PET-OMat-S (machine-learned potential) run on Ni5Te8 in C2/m finished: volume = 21.5 Å³ per atom
MACE-MPA-0+D3(BJ) (machine-learned potential) run on O4SiZr in P312 finished: volume = 23.8 Å³ per atom [measured: O4SiZr (I41/amd): volume 10.97 Å³/atom (diffraction)]
PBE+rVV10L run on CoRu3 in Imm2, uniaxially strained by +3% along [010] finished: net magnetic moment = 0.17 μB per atom
DFT-PBEsol run on As2Ga3P in Cc finished: energy relative to the Imm2 order = -0.619 meV/atom
PBE+D3 run on cubic BaF2 finished: lowest optical phonon at the zone centre (negative if imaginary) = 176.4 cm⁻¹, mean electronic relative permittivity = 2.331, long-wavelength refractive index (mean over directions) = 1.527, birefringence (extraordinary less ordinary index) = 0.000 [measured: electronic permittivity 2.15 (fluorite, 298 K), refractive index 1.5 (emission peak 310 nm)]
DFT-PBEsol run on Al2AsInP2 in Imm2 (remark: doubtful) finished: hole mass (harmonic mean over directions) = 0.528 m_e
DFT (r2SCAN) run on monoclinic NiP2 finished: computed band gap = 0.58 eV [measured: optical gap 0.73 eV (300 K, direct)]
MACE-MPA-0 (machine-learned potential) run on SnSiO4 in P21, -0.75% uniaxial strain along [001] finished: energy relative to the unstrained cell = 0.126 meV/atom, uniaxial stress, positive in tension = -0.274 GPa
PET-OMAD-S (machine-learned potential) run on Pt4Ge3Si3 in P-6m2, +2% uniaxial strain along [11-20] finished: energy relative to the unstrained cell = 1.688 meV/atom, uniaxial stress, positive in tension = 1.580 GPa
SCAN run on S5TaV in Pm, at 1 GPa finished: net magnetic moment = 0.01 μB per atom
vdW-DF run on NbTe4W in P-6m2 finished: volume = 29.5 Å³ per atom
SevenNet-l3i5 (machine-learned potential) run on ordered Si0.5Sn0.5 in P3m1, (0001) biaxial strain, ε = -1.5% finished: volume = 27.5 Å³ per atom
DFT (r2SCAN) run on FeMnO6Y2 in Fm-3m finished: density of states within about 0.2 eV of the Fermi level = 0.232 states/eV per atom, spin polarisation near the Fermi level = -98.46 %, largest spin moment on one atom = 3.619 μB
LAK run on Si2TaV in Pmmm finished: volume = 14.5 Å³ per atom
PET-OMat-S (machine-learned potential) run on CCrNNb in R3m (remark: without LO-TO splitting) finished: highest zone-center phonon frequency = 647 cm⁻¹
DFT-PBEsol run on BaO6PbTi2 in Amm2 finished: density = 7.122 g/cm³, mean distance to the nearest neighbour = 2.031 Å, lattice constant a = 7.845 Å, lattice constant b = 5.620 Å, lattice constant c = 5.672 Å, mean distance from the Ti site to its 6 nearest neighbours = 1.991 Å
rev-vdW-DF2 run on C4HfWZr2 in Cm, uniaxially strained by +1% along [001] finished: computed band gap = 0.00 eV
DFT-PBEsol run on F7GeTl3 in P4/mbm, +1.6% biaxial (001) strain at constant perpendicular cell length (remark: doubtful) finished: hole mass (harmonic mean over directions) = 1.208 m_e
PBE+D3(BJ) run on monoclinic HNaO, uniaxially strained by -1% along [100] finished: mean electronic relative permittivity = 2.338, long-wavelength refractive index (mean over directions) = 1.529 [measured: unstrained HNaO (orthorhombic, Cmcm): refractive index 1.457 (at 589 nm, least principal value)]
rev-vdW-DF2 run on GaGe2InTe5 in P3m1 finished: density = 6.331 g/cm³, mean distance to the nearest neighbour = 2.886 Å, lattice constant a = 4.194 Å, lattice constant c = 16.66 Å, mean distance from the Ga site to its 6 nearest neighbours = 2.950 Å
optB86b-vdW run on TeZr in F-43m finished: volume = 33.9 Å³ per atom [measured: TeZr (P-6m2): volume 23.68 Å³/atom (diffraction)]
rev-vdW-DF2 run on h-BN in P63/mmc, uniaxially strained by +1.2% along [1-100] finished: lattice constant a = 2.531 Å, lattice constant c = 6.552 Å, density = 2.284 g/cm³, mean distance to the nearest neighbour = 1.453 Å, shortest distance from B to its first shell of neighbours = 1.453 Å, longest distance from B to its first shell of neighbours = 1.463 Å [measured: unstrained BN (hexagonal (h-BN), P63/mmc): a = 2.504, c = 6.661 Å, density 2.18 g/cm³]
DFT (r2SCAN) run on Fe6SnGe2Si3 in P3m1, +3.6% uniaxial strain along [0001] finished: density of states within about 0.4 eV of the Fermi level = 0.563 states/eV per atom, spin polarisation near the Fermi level = -11.00 %, largest spin moment on one atom = 2.088 μB
rev-vdW-DF2 run on VNbSe2S2 in P3m1 finished: volume = 19.4 Å³ per atom